Simulation summary

DFT (r2SCAN) gives Na2RhF5 (Cmcm) an electron band mass of 0.79 m0.

Experimentally, HgS (α, P3121) has a formation enthalpy of -58 kJ/mol. r²SCAN+rVV10 predicts that HgS (I-43m) has a formation energy from the elements of 0.0 eV atom⁻¹.

DFT (r2SCAN) predicts that V5RuSi2 (P-4m2) has a volume per atom of 13 A^3/atom.

DFT (r2SCAN) gives YSc6S8 (Fm-3m) a shear modulus of 62.1 GPa, an E of 152 GPa, a Poisson's ratio (μ) of 0.22, a crystal density of 3.57 g/cm3, a bulk modulus (K) of 90.0 GPa and a universal anisotropy factor AU of 0.41.

DFT (r2SCAN) predicts that HfAg4 (I4/m) has a volume per atom of 18 A^3/atom.

r²SCAN+U+rVV10 predicts that RuVCl6 (P31m) has a band gap pressure coefficient of -89.0 meV/GPa, a computed hydrostatic deformation potential of the gap (dE_g/dlnV) of 1.33 eV, a computed rate of change of the minimum vertical gap with the natural logarithm of volume of 1.46 eV, a volume scaling exponent of the magnetic moment of 0.15 and a bulk modulus (K) of 15.0 GPa.

r²SCAN+SOC gives Rb2MgFeH6 (P-3m1) a VB spin splitting of 0.00 meV, a coefficient α of the SOC-induced valence-band spin splitting of 0.00 eV Å, a CB spin splitting of 0.00 meV and a conduction-band spin-splitting coefficient α of 0.00 eV Å.

DFT (r2SCAN) gives BaMg2Ag4Al (R-3m) a per-atom electron population of the occupied Ba(5p) states of 6.0, a centre of gravity of the occupied Ba 5p states with respect to the Fermi energy of -13.94 eV, a per-atom electron population of the occupied Ag(4d) states of 9.9, a centre of gravity of the occupied Ag 4d states with respect to the Fermi energy of -5.32 eV, a per-atom electron population of the occupied Al(3p) states of 3.1 and a centre of gravity of the occupied Al 3p states with respect to the Fermi energy of -3.30 eV.

DFT (r2SCAN) predicts that PtInTeO6 (P4_2nm) has a plasma frequency of 2.41 eV, an rms band velocity at the Fermi level of 4.07 ×10⁵ m/s, a ρ·λ of 34.9 ×10⁻¹⁶ Ω m², a min. plasma freq. of 1.01 eV, a maximum plasma frequency of 2.86 eV and a resistivity–mean free path product along the best axis of 24.7 ×10⁻¹⁶ Ω m².

DFT (r2SCAN) gives Zr6RuIr (I4/mmm) a volume-normalized absorption cross section of a small nanosphere in water (400–700 nm) of 13 μm²/μm³ and a volume-normalized absorption cross section of a small nanosphere in water (700–1350 nm) of 4.9 μm²/μm³.

r²SCAN+rVV10 gives 119Sn Mössbauer spectroscopy of BiInSn2Te5 (Cmc2_1) an average isomer shift relative to CaSnO3 or SnO2 of 3.43 mm/s.

DFT (r2SCAN) predicts that Sc3RuPd2Ga3 (P-62m) has a stiffness matrix element C11 of 206 GPa, a stiffness matrix element C12 of 110 GPa, a stiffness matrix element C13 of 94.6 GPa, a stiffness matrix element C33 of 143 GPa and a stiffness matrix element C44 of 45.2 GPa.

DFT (r2SCAN) predicts that NiRhPt2 (P4/mmm) has a formation energy from the elements of -0.1 eV atom⁻¹.

DFT (r2SCAN) predicts that Sc7Ru2Te2 (Imm2) has a per-atom electron population of the occupied Sc(3d) states of 1.8, a centre of gravity of the occupied Sc 3d states with respect to the Fermi energy of -1.75 eV, a per-atom electron population of the occupied Ru(4d) states of 7.6, a centre of gravity of the occupied Ru 4d states with respect to the Fermi energy of -2.15 eV, a per-atom electron population of the occupied Te(5s) states of 1.7 and a centre of gravity of the occupied Te 5s states with respect to the Fermi energy of -12.46 eV.

DFT (r2SCAN) predicts that La4PtAu (P2_1/m) has a volume per atom of 32 A^3/atom.

Experiment gives MgGeO3 (Pbca) an optical gap of 5.68 eV (polycrystal, 295 K, diffuse reflectance). hybrid DFT (HSE06) predicts that ilmenite-type MgGeO3 has a computed band gap Eg of 5.9 eV.